Ti₂CCl₂ MXene by r2SCAN+rVV10 -> lowest zone-center optical phonon frequency (negative if imaginary) 146.8 cm^-1
CuAl₃ (Pm3̄m, cubic) by LDA -> computed band gap 0.00 eV
WSbCl (P6̄m2, hexagonal) by WC -> mean density of states in a window of roughly ±0.2 eV centred on E_F 0.743 states/eV per atom
ordered CsGeCl₁.₅Br₁.₅ (Cm, monoclinic), at a pressure of 0.5 GPa by PBEsol -> cell length a 7.594 Å, lattice parameter b 7.579 Å, c 10.78 Å, theoretical density 4.053 g cm⁻³, average nearest-neighbour interatomic distance 2.748 Å, d_min(Br–first shell) 2.579 Å
MoVP₂ (Imm2, orthorhombic), using the NbVP₂ cell parameters by rVV10 -> computed band gap 0.00 eV
MnAlPb (P4/nmm, tetragonal), using the MnAlGe cell parameters by PBE -> mean density of states in a window of roughly ±0.2 eV centred on E_F 0.529 states/eV per atom, electron spin polarization in an energy window around E_F -62.05 %, largest local spin magnetic moment μ_spin 1.717 Bohr magnetons
CuZnO2 (P3m1) by SevenNet-0 (machine-learned potential) -> G_Hill 24.15 GPa, Young's modulus (Voigt–Reuss–Hill average) 68.06 GPa, C11 165.4 GPa, C12 122.0 GPa, C13 97.38 GPa, C33 164.7 GPa
half-Heusler TiRuSb (F-43m) by rSCAN -> mean density of states in a window of roughly ±0.2 eV centred on E_F 1.393 states/eV per atom, mean Fermi velocity ⟨v_F⟩ 2.426 10⁵ m/s
WMoS4, sheet, -1% uniaxial strain in its plane, at right angles to a shortest lattice vector by PBEsol -> VBM depth below vacuum 5.84 eV
ordered Ge₀.₂₅Si₀.₇₅O₂ (C2, monoclinic) by SCAN -> direction-averaged hole mass m_h (harmonic mean) 2.467 mₑ
ZnSiCl₆ (P3, trigonal) by PBE -> formation energy per atom -0.92 eV per atom
anatase-type SnO2 (I41/amd) by LDA -> volume per atom 13.4 Å3/atom [experiment: SnO2 (P42/mnm): volume 11.91 Å³/atom (diffraction)]
CZTSe (P4mm, tetragonal) by rev-vdW-DF2 -> formation energy per atom -0.05 eV per atom [experiment: Cu2ZnSnSe4 (I-4): formation enthalpy -392 kJ/mol (calorimetry of direct synthesis from the elements)]
Tl₄PbTe₃ (I4/mcm, tetragonal), +1.5% (001) biaxial strain by r2SCAN -> E_strain 2.463 meV per atom, mean in-plane stress (negative in compression) 0.781 GPa
In₂Ga₃AlP₆ (Cm, monoclinic), +3% strain applied along the [010] axis by PET-OMAD-S (machine-learned potential) -> E_strain 5.935 meV per atom, stress along the uniaxial loading direction (positive for tension) 2.856 GPa
Sn2GeZnO4, sheet by MACE-MPA-0 (machine-learned potential) (remark: without LO-TO splitting) -> top zone-centre optical mode 513 cm^-1
ordered Si₀.₅Ge₀.₅ (P6₃/mmc, hexagonal) by LDA -> formation energy per atom 0.35 eV per atom
MoSb2 (Pnnm) by PBEsol -> mean density of states in a window of roughly ±0.2 eV centred on E_F 0.801 states/eV per atom
ordered BaZr₀.₅Hf₀.₅O₃ (P4/mmm, tetragonal) by RPBE (remark: doubtful) -> direction-averaged hole mass m_h (harmonic mean) 1.262 mₑ
RbKS₃ (Cmc2₁, orthorhombic), +3% strain applied along the [001] axis by PBEsol (remark: doubtful) -> longest K bond length in the first coordination shell 3.755 Å
HfNbTi₂Si₄ (Pmmm, orthorhombic), at a pressure of 6 GPa by r2SCAN -> volume per atom 14.9 Å3/atom
IGZO (R3m, rhombohedral), +1% (0001) biaxial strain by PBE -> volume per atom 12.3 Å3/atom
ScInO3 (P63/mmc) by PBE -> volume per atom 13.2 Å3/atom
Li2InPb (Fm-3m) by MACE-MPA-0 (machine-learned potential) -> volume per atom 21.5 Å3/atom
TaW₂Re (F4̄3m, cubic) by PBEsol -> volume per atom 15.8 Å3/atom
In₂GaAl₃N₃As₃ (Cm, monoclinic) by SevenNet-l3i5 (machine-learned potential) -> formation energy per atom -0.26 eV per atom
InAlGaN₃ (Cm, monoclinic) by PBE -> computed smallest direct gap 1.196 eV
bcc cesium, -3% (111) biaxial strain by LDA -> mean density of states in a window of roughly ±0.2 eV centred on E_F 1.264 states/eV per atom, mean Fermi velocity ⟨v_F⟩ 5.266 10⁵ m/s
Fe3TeO6 (R3) by PBEsol -> mean density of states in a window of roughly ±0.2 eV centred on E_F 0.701 states/eV per atom, electron spin polarization in an energy window around E_F -45.54 %, largest local spin magnetic moment μ_spin 3.556 Bohr magnetons
MoCrC₂ (P6₃/mmc, hexagonal), -1% (0001) biaxial strain by PBEsol -> E_strain 4.273 meV per atom, mean in-plane stress (negative in compression) -7.212 GPa
ordered SnHf₀.₅Zr₀.₅O₃ (R3m, rhombohedral), at a pressure of 6 GPa by PBE -> electron effective mass m* 0.38 mₑ
zinc telluride (P6₃mc, hexagonal) by PBE0 -> computed smallest direct gap 2.986 eV [experiment: ZnTe (F-43m): band gap 2.26 eV]